At the HSE06 level, K2BaSnTe4 in I-42m shows a calculated least direct gap of 1.72 eV, a density of 4.57 g/cm³ and an energy above competing phases of 5 meV/atom. In the lab, K2BaSnTe4 (cubic) shows a density of 4.745 g/cm³ (single crystal, calculated from X-ray cell). At the HSE06 level, Ca3Mo2O7 in Cmc21 shows a calculated least direct gap of 1.64 eV and a calculated band gap with spin-orbit coupling of 1.52 eV. At the HSE06 level, ε-Lu2S3 shows a calculated least direct gap of 3.85 eV and a calculated band gap with spin-orbit coupling of 3.44 eV. When it is measured, the band gap is 3.44 eV (295 K, optical absorption edge). At the r2SCAN level, Ba2ZnSb2 in Ibam shows a calculated least direct gap of 0.78 eV.